{"formula": "rhombohedral Cu6PtPd12", "sg": "R-3", "case": "(21-31) surface plane", "xc": "r2SCAN meta-GGA", "work function [eV]": 4.99}
{"formula": "Mo3B4", "sg": "Immm", "xc": "r2SCAN meta-GGA", "density [g/cm³]": 8.18, "energy above competing phases [meV/atom]": 61, "cohesive energy [eV/atom]": 6.38, "states at Fermi level [per eV per atom]": 0.42}
{"formula": "rock-salt HfN", "sg": "Fm-3m", "xc": "r²SCANh", "density [g/cm³]": 13.85, "energy above competing phases [meV/atom]": 53, "experiment": "density 13.936 g/cm³ (NaCl type, powder, 302 K, X-ray diffraction)"}
{"formula": "orthorhombic Ni3La3Si7", "sg": "Amm2", "case": "(113) surface plane, non-spin-polarized", "xc": "r2SCAN meta-GGA", "surface energy [J/m²]": 1.28}
{"formula": "monoclinic V3Ti2Li3O10", "sg": "C2/m", "xc": "r²SCAN+U", "volume [Å³ per atom]": 10.2}
{"formula": "MgIn2O4", "sg": "P4122", "xc": "r²SCAN+rVV10", "formation energy [eV per atom]": -2.21}
{"formula": "BaZn2P2", "sg": "Pnma", "xc": "r²SCAN+rVV10", "density [g/cm³]": 5.25, "energy above competing phases [meV/atom]": -127, "cohesive energy [eV/atom]": 3.39}
{"formula": "tetragonal ordered ZnSe0.5S0.5", "sg": "P-4m2", "xc": "r²SCAN+rVV10", "binding energy of a hydrogen-like donor [meV]": 30.3, "orbital radius of a hydrogen-like donor [Å]": 26.7, "static permittivity that screens a point charge": 8.9}
{"formula": "orthorhombic ordered Mg0.4Cd0.6Se", "sg": "Cmc21", "xc": "HSE06 hybrid DFT", "theoretical least direct gap [eV]": 2.31}
{"formula": "trigonal vanadium hemicarbide", "sg": "P-3m1", "case": "(01-13) surface plane", "xc": "r²SCAN+rVV10", "work function [eV]": 4.14}
{"formula": "monoclinic SnHgAg2Te2S2", "sg": "C2", "case": "(100) surface plane", "xc": "r²SCAN+rVV10", "semilocal electron affinity [eV]": 4.79, "semilocal ionisation energy [eV]": 5.01}
{"formula": "orthorhombic AuSrBaGe3", "sg": "Fmmm", "xc": "r2SCAN meta-GGA", "density [g/cm³]": 6.67, "energy above competing phases [meV/atom]": 3, "cohesive energy [eV/atom]": 3.87, "states at Fermi level [per eV per atom]": 0.15}
{"formula": "trigonal SnB2O3F2", "sg": "P31m", "xc": "G0W0 from r²SCAN", "theoretical band gap by G0W0 [eV]": 7.27, "experiment": "band gap 5.1 eV (powder, UV-vis reflectance)"}
{"formula": "Ca2Zr3O8", "sg": "C2/m", "xc": "r2SCAN meta-GGA", "bulk modulus [GPa]": 122}
{"formula": "tetragonal ordered SrHf0.125Ti0.875O3", "sg": "I4mm", "xc": "r2SCAN meta-GGA", "formation energy [eV per atom]": -3.47}
{"formula": "cubic Na15Ge4", "sg": "I-43d", "case": "(110) surface plane", "xc": "RPBE", "remark": "on the first side of (110), N next to Na, H to Ge", "energy of NH3's fragments side by side in RPBE [eV]": -0.24}